| crystal | space group | method | electronic permittivity by r2SCAN | experimental value |
|---|---|---|---|---|
| NaBaP | P-62m, hexagonal | DFT-r2SCAN | 7.31 | - |
| rubidium pentasulfide | C2, monoclinic | DFT-r2SCAN | 3.58 | - |
| Na2ZnGeS4 | I-4, tetragonal | DFT-r2SCAN | 4.32 | - |
| Ca4Bi2O | I4/mmm, tetragonal | DFT-r2SCAN | 8.69 | - |
| Ba3AsBr3 | Pm-3m, cubic | DFT-r2SCAN | 4.58 | - |
| RaC4O4 | I41/a, tetragonal | DFT-r2SCAN | 3.16 | - |
| Ag2InAlTe4 | I-4 | DFT-r2SCAN | 8.54 | - |
| Cu2ZnCl4 | I-42m | DFT-r2SCAN | 3.73 | - |
| lithium sodium carbonate | P-62m, hexagonal | DFT-r2SCAN | 2.25 | - |
| lead chloride | Fm-3m, cubic | DFT-r2SCAN | 4.29 | PbCl2 (Pnma): electronic permittivity 4.5 (square of refractive index) |
| thallium fluoride | P4/nmm, tetragonal | DFT-r2SCAN | 4.47 | - |
| LaCd2SbO6 | P42/n | DFT-r2SCAN | 4.47 | - |
| ferroelectric LiNbO3 | R3c | DFT-r2SCAN | 4.94 | electronic permittivity 4.5 (single crystal, at 1060 nm, square of refractive index at 1.06 um) |
| KNbSe2 | P63mc, hexagonal | DFT-r2SCAN | 11.20 | - |
| rubidium hexafluorohafnate | P-3m1, trigonal | DFT-r2SCAN | 2.13 | - |
| LiBiO2 | Pccm, orthorhombic | DFT-r2SCAN | 4.87 | - |
| Ca2TiGeO6 | P21/c, monoclinic | DFT-r2SCAN | 4.82 | - |
| Ca(SCN)2 | C2/m | DFT-r2SCAN | 3.41 | - |
| RbTlH2S2 | Pm, monoclinic | DFT-r2SCAN | 3.85 | - |
| CaMoTeO6 | P-421m, tetragonal | DFT-r2SCAN | 4.18 | - |
| Zn3WN4 | I-42m, tetragonal | DFT-r2SCAN | 6.47 | - |
| Pb5Bi2O4F8 | I4/mmm, tetragonal | DFT-r2SCAN | 4.30 | - |
| Be2Ga2O5 | C2221, orthorhombic | DFT-r2SCAN | 3.52 | - |
| hexagonal germanium dioxide | - | DFT-r2SCAN | 3.00 | GeO2 (P42/mnm): electronic permittivity 4.4 (along c) |